ordered Ga0.2Al0.8As (P3m1, No. 156)
functional: r²SCAN, from the elastic constants
polycrystalline longitudinal sound velocity: 5.80 km/s
S-wave velocity VS of the polycrystalline aggregate: 3.35 km/s
Debye temperature θD calculated from elastic constants: 388 K

FeZn2F6 (C2/m, No. 12)
functional: r²SCAN+U, from the elastic constants
polycrystalline longitudinal sound velocity: 4.37 km/s
S-wave velocity VS of the polycrystalline aggregate: 2.17 km/s
Debye temperature θD calculated from elastic constants: 297 K

BeSiS3 (C222_1, No. 20)
functional: r²SCAN+rVV10, from the elastic constants
polycrystalline longitudinal sound velocity: 6.93 km/s
S-wave velocity VS of the polycrystalline aggregate: 4.19 km/s
Debye temperature θD calculated from elastic constants: 519 K

Be11Zn2S12 (C2, No. 5)
functional: r²SCAN, from the elastic constants
polycrystalline longitudinal sound velocity: 7.33 km/s
S-wave velocity VS of the polycrystalline aggregate: 4.31 km/s
Debye temperature θD calculated from elastic constants: 568 K

CuTlO (P2_1/c, No. 14)
functional: r²SCAN+U, from the elastic constants
polycrystalline longitudinal sound velocity: 2.08 km/s
S-wave velocity VS of the polycrystalline aggregate: 0.93 km/s
Debye temperature θD calculated from elastic constants: 112 K

ScAlO3 (C2/m)
functional: r²SCAN, from the elastic constants
polycrystalline longitudinal sound velocity: 8.94 km/s
S-wave velocity VS of the polycrystalline aggregate: 4.90 km/s
Debye temperature θD calculated from elastic constants: 720 K
lab value: ScAlO3 (Pnma): transverse speed of sound 4.86 km/s (polycrystal, bulk density 4.15 g/cm3); ScAlO3 (perovskite, Pnma): longitudinal speed of sound 10.08 km/s (isotropic aggregate)

hafnium(IV) oxide (Pbca, No. 61)
functional: r²SCAN, from the elastic constants
polycrystalline longitudinal sound velocity: 6.03 km/s
S-wave velocity VS of the polycrystalline aggregate: 3.26 km/s
Debye temperature θD calculated from elastic constants: 476 K
lab value: HfO2 (P21/c): Debye temperature 484 K (polycrystal, from elastic constants, from sonic-resonance elastic moduli)

LiCoSiO4 (P4122)
functional: r²SCAN+U, from the elastic constants
polycrystalline longitudinal sound velocity: 8.85 km/s
S-wave velocity VS of the polycrystalline aggregate: 5.13 km/s
Debye temperature θD calculated from elastic constants: 823 K

Sb6Te2Se (P-3m1, No. 164)
functional: r²SCAN+rVV10, from the elastic constants
polycrystalline longitudinal sound velocity: 2.80 km/s
S-wave velocity VS of the polycrystalline aggregate: 1.61 km/s
Debye temperature θD calculated from elastic constants: 158 K

AlC2P (P-4m2)
functional: r²SCAN, from the elastic constants
polycrystalline longitudinal sound velocity: 11.59 km/s
S-wave velocity VS of the polycrystalline aggregate: 7.24 km/s
Debye temperature θD calculated from elastic constants: 1073 K

VBe2BO6 (C2, No. 5)
functional: r²SCAN, from the elastic constants
polycrystalline longitudinal sound velocity: 8.55 km/s
S-wave velocity VS of the polycrystalline aggregate: 4.98 km/s
Debye temperature θD calculated from elastic constants: 787 K

GaAg2Rb3S4 (P2_1/c, No. 14)
functional: r²SCAN+rVV10, from the elastic constants
polycrystalline longitudinal sound velocity: 3.01 km/s
S-wave velocity VS of the polycrystalline aggregate: 1.51 km/s
Debye temperature θD calculated from elastic constants: 160 K

behierite (tantalum orthoborate)
functional: r²SCAN, from the elastic constants
polycrystalline longitudinal sound velocity: 8.12 km/s
S-wave velocity VS of the polycrystalline aggregate: 4.63 km/s
Debye temperature θD calculated from elastic constants: 732 K

hexagonal delafossite copper scandium oxide
functional: r²SCAN, from the elastic constants
polycrystalline longitudinal sound velocity: 6.85 km/s
S-wave velocity VS of the polycrystalline aggregate: 3.27 km/s
Debye temperature θD calculated from elastic constants: 453 K

rock-salt magnesium monoxide
functional: r²SCAN, from the elastic constants
polycrystalline longitudinal sound velocity: 9.82 km/s
S-wave velocity VS of the polycrystalline aggregate: 6.13 km/s
Debye temperature θD calculated from elastic constants: 953 K
lab value: longitudinal speed of sound 9.7 km/s (periclase, 298 K, VRH aggregate from single-crystal moduli), transverse speed of sound 6.05 km/s (Voigt-Reuss-Hill average of measured elastic constants), Debye temperature 946 K (periclase, single crystal)

Ti3MnMg2O8 (R3m, No. 160)
functional: r²SCAN, from the elastic constants
polycrystalline longitudinal sound velocity: 8.03 km/s
S-wave velocity VS of the polycrystalline aggregate: 4.08 km/s
Debye temperature θD calculated from elastic constants: 610 K

Mg3W3Si4O10S6F2 (Cm)
functional: r²SCAN+rVV10, from the elastic constants
polycrystalline longitudinal sound velocity: 5.06 km/s
S-wave velocity VS of the polycrystalline aggregate: 2.89 km/s
Debye temperature θD calculated from elastic constants: 325 K

RhCuO2 (P6_3/mmc, No. 194)
functional: r²SCAN+U, from the elastic constants
polycrystalline longitudinal sound velocity: 5.87 km/s
S-wave velocity VS of the polycrystalline aggregate: 2.56 km/s
Debye temperature θD calculated from elastic constants: 370 K